Simulation summary

HSE06 run on Ge3SSeTe (P1, #1), neutral Te vacancy defect (site 2 of 2), 36-site supercell finished: average nearest-neighbor outward relaxation at the defect site = -0.213 Å, largest host-atom relaxation distance = 1.231 Å
r2SCAN run on Ti2GaN (P6_3/mmc, #194), Pb atom occupying a Ti lattice site, Pb doping level: 6.25% finished: a = 3.013 Å, cell length c = 13.62 Å, average distance from the dopant site to its 3 nearest neighbors = 2.672 Å, per-atom volume change ΔV/V_0 = 3.930 %
r2SCAN run on TaNb11, thin (001)-oriented layer, ~15 Å thick finished: electronic DOS in a window of about ±0.2 eV centered on the Fermi energy = 0.988 states/eV per atom
LDA run on Zr3S5Te (P31m, #157) finished: m_e* = 0.60 m_0
TASK run on NbNi3(0001) slab (P6_3/mmc, #194), 6.4-Å-thick slab finished: electronic DOS in a window of about ±0.2 eV centered on the Fermi energy = 0.705 states/eV per atom
SG4 run on Ta3In (P4/mmm, #123) finished: electronic DOS in a window of about ±0.2 eV centered on the Fermi energy = 0.556 states/eV per atom, average v_F = 3.753 10⁵ m/s, Voigt–Reuss–Hill shear modulus = 81.97 GPa, Hill-averaged Young's modulus = 211.9 GPa, c11 = 255.7 GPa, c12 = 153.1 GPa
r2SCAN+D3(BJ)-ATM run on SrAu11Cu (P-1, #2), neutral H in an interstitial position, 26-site supercell finished: electronic DOS in a window of about ±0.4 eV centered on the Fermi energy = 0.247 states/eV per atom
MS-B86bl run on ordered W0.125Mo0.875 (R-3m, #166), Nb atom occupying a Mo lattice site (site 1 of 3), sublattice concentration 1/28 finished: electronic DOS in a window of about ±0.4 eV centered on the Fermi energy = 0.597 states/eV per atom
PBEsol run on ScHfRhZn (P4mm, #99), Al atom occupying a Zn lattice site, sublattice concentration 1/8 finished: energy of substitution = -0.25 eV
PBEsol+DMFT run on VCr2Mn (I4/mmm, #139) finished: max. long-lived d moment (PM state) = 0.197 μ_B, max. d-shell μ_inst = 1.977 μ_B
HSE06 run on Sn2Si6C7Ge (Cm, #8), neutral Sn vacancy defect (site 2 of 2), 32-site supercell finished: electronic DOS in a window of about ±0.4 eV centered on the Fermi energy = 0.120 states/eV per atom
SevenNet-l3i5 (machine-learned potential) run on ordered BeSiP0.5As1.5 (C2, #5) finished: ΔE_f = -0.26 eV/atom
MS-B86bl run on rock-salt NbC finished: cell volume per atom = 11.2 A^3/atom; vs measured: volume = 11.16 Å³/atom (diffraction)
rVV10 run on Ta4MoSe10 (Cm, #8), neutral Ta vacancy defect (site 1 of 4), 45-site supercell (remark: doubtful: it relaxed to a cell whose proportions differ from the given one's by over 8%) finished: electronic DOS in a window of about ±0.4 eV centered on the Fermi energy = 0.563 states/eV per atom
HSEsol run on ReOF2, Bi substituting for Re in a sheet, 1 in 8 finished: conduction band minimum below the vacuum level = 6.46 eV
HSE06 run on Fe2Pt2PdMn2Ni (C2/m, #12) (remark: doubtful: it includes the strain energy of another functional's geometry) finished: formation energy referenced to the C2/m phases of Fe2Pt2PdNi3 and Fe2Pt2PdMn3 = -51.79 meV atom⁻¹